Pb₃SnTe₄ (No. 12) (+0.5% biaxial strain in the (001) plane) was studied in PBEsol, where its V/N equals 33.1 Å3/atom.
C₄H₈N₂O₃ (No. 4) (at 1 GPa) was studied in rVV10, where its V/N equals 7.7 Å3/atom. As measured, C4H8N2O3 (P21) at ambient pressure has a volume of 8.03 Å³/atom (90 K, diffraction).
Within PBEsol+DMFT, C₁₄H₂₄N₂NiO₁₅P₄ (No. 15) (at 4 GPa) is found to have a largest long-lived d-shell local moment in the paramagnetic state of 1.841 μ_B and a largest unscreened (instantaneous) d-shell local moment of 1.887 μ_B.
Within r2SCAN, NbW₂Mo₃Co₇ (No. 160) (-3.6% biaxial strain in the (0001) plane, other dimensions held) is found to have a density of states within about 0.4 eV of the Fermi energy of 1.028 states/eV per atom, a degree of spin polarisation around EF of -16.94 %, a maximum atom-resolved spin moment of 1.508 μ_B, a strain energy of 63.48 meV atom⁻¹ and an average in-plane normal stress (+ tensile, − compressive) of -22.13 GPa.
Cu₂HgGeS₄ (No. 31) (at 12 GPa) was studied in PBEsol, where its median optical excitation energy equals 4.431 eV.
Within PET-MAD-S 1.6 (machine-learned potential), Cd₃PbSe₄ (No. 221) (remark: without LO-TO splitting) is found to have an ω_max(Γ) of 137 cm^-1.
Sc₃PtMn₂ (No. 123) was studied in optB88-vdW+SOC, where its total magnetic moment per atom equals 0.83 μB per atom.
Within r2SCAN, wurtzstannite Cu₂ZnSiSe₄ (at 1 GPa) is found to have a maximum first-shell bond length around zinc of 2.483 Å and a volume change of -1.375 %.
C₄H₄N₂O₃ (No. 2) (at 6 GPa) was studied in rVV10, where its V/N equals 7.5 Å3/atom. When C4H4N2O3 (P-1) at ambient pressure is measured, the volume is 9.08 Å³/atom (150 K, diffraction).
Within r2SCAN, cubic BaFeO3 (Pm-3m) (+1.2% uniaxial strain along [001]) is found to have a total magnetic moment per atom of 0.80 μB per atom. In experiments on unstrained BaFeO3 (cubic perovskite, Pm-3m), the saturation moment per atom is 0.7 μB (powder, in a saturating field, magnetisation).
SrMoS₃ (No. 221) (at 1.5 GPa) was studied in r2SCAN, where its V/N equals 21.1 Å3/atom.
Within PET-OMat-S (machine-learned potential), RbCrTeO₆ (No. 149) (at 5 GPa) is found to have a V/N of 14.9 Å3/atom.
Within HSE06+D3(BJ), Zr₂HfS₄Se₂ (No. 8) is found to have a calculated band gap of 1.47 eV.
AuS₂Cl (No. 20) (+0.5% uniaxial strain along [100]) was studied in PET-OMAD-S+D3(BJ) (machine-learned potential) (remark: doubtful: it relaxed to a cell whose proportions differ from the given one's by over 8%), where its V/N equals 22.3 Å3/atom.
In5AlP4Sb2 (P3m1) was studied in LDA (remark: doubtful: it includes the strain energy of another functional's geometry), where its formation energy per atom equals -0.16 eV/atom.
Within r2SCAN, NbRh₂Zn (No. 139) is found to have a lattice constant a of 4.084 Å, a length of lattice vector c of 6.995 Å, a theoretical density of 10.36 g/cm³, a mean nearest-neighbour (NN) spacing of 2.689 Å, a d_min(Rh–first shell) of 2.689 Å and a maximum first-shell bond length around rhodium of 2.888 Å.
Co₃Ni₅Ge₄ (No. 156) was studied in r2SCAN (remark: doubtful: a missing or small moment may come from starting with too little spin, or none), where its formation energy per atom equals -0.13 eV/atom.
Within MACE-MPA-0 (machine-learned potential), Ga3Al2N2Sb3 (I-4m2) (remark: doubtful: it relaxed to a cell whose proportions differ from the given one's by over 8%) is found to have a lowest zone-centre optic mode frequency (negative when imaginary) of 23.77 cm^-1.
Rb2MnF4 (I4/mmm) was studied in SevenNet-0 (machine-learned potential), where its bulk elastic modulus equals 34 GPa.
Within MACE-MPA-0 (machine-learned potential), In3Sb2As (I-4m2) is found to have a formation energy per atom of -0.15 eV/atom.
Ni₂MnFe (No. 47) was studied in mBEEF, where its density of states within about 0.4 eV of the Fermi energy equals 0.650 states/eV per atom, its degree of spin polarisation around EF equals -37.84 % and its maximum atom-resolved spin moment equals 3.551 μ_B.
LuScCu₂Si₂ (No. 187) was studied in WC, where its density of states within about 0.4 eV of the Fermi energy equals 0.421 states/eV per atom.
Within HSE06, Gd2Ag2In (P4/mbm) is found to have a C13 of 55.93 GPa, a C33 of 79.53 GPa, a C44 of 40.87 GPa, a maximum atom-resolved spin moment of 7.249 μ_B, a Hill-averaged Poisson ratio of 0.307 and a longitudinal wave velocity of the polycrystalline aggregate of 3.477 km s⁻¹.
PbCdSnTe₃ (No. 156) was studied in PET-OMat-S (machine-learned potential), where its lowest zone-centre optic mode frequency (negative when imaginary) equals 27.38 cm^-1.